Computed values

HSEsol run on LaN₂OTa (space group P3₂21, #154) finished: calculated minimum direct energy gap = 2.332 eV, orientationally averaged effective hole mass (harmonic average) = 1.026 m_0, median optical transition energy = 6.035 eV; vs experiment: LaN2OTa (alloy, Imma): band gap = 2.0 eV (optical measurement)
r²SCAN+D4 run on C₈H₄N₂S₂ (space group P2₁/c, #14), 3 GPa finished: orientationally averaged effective hole mass (harmonic average) = 1.893 m_0
HSE06 run on rutile O₂Ta (space group P4₂/mnm, #136) finished: atomic volume = 11.7 A^3/atom; vs experiment: O2Ta (I41/a): volume = 11.31 Å³/atom (diffraction)
PET-MAD-S 1.6 (machine-learned potential) run on Al₅Ga₃N₈ (aluminum gallium nitride) (space group C222, #21), -1.5% strain applied along the [100] axis finished: strain energy = 2.978 meV/atom, applied uniaxial stress (σ > 0 for tension) = -7.437 GPa
WC run on LaNiSnGe₂ (lanthanum nickel tin germanide) (space group I4mm, #107) (remark: doubtful: it includes the strain energy of another functional's geometry) finished: E_form = -0.61 eV atom⁻¹
LDA run on ReW3S7Te (space group P3m1) finished: net magnetic moment μ = 0.00 μB/atom
LDA run on As₂Bi₃Ga₃In₂ (space group Imm2, #44), under biaxial strain of -1.5% in the (001) plane finished: calculated VBM–CBM gap = 0.00 eV
LDA run on V₅Al₂C₃ (vanadium aluminum carbide) (space group R3̄m, #166), sheared by +4.5% between the [11̄00] and [112̄0] axes finished: calculated VBM–CBM gap = 0.00 eV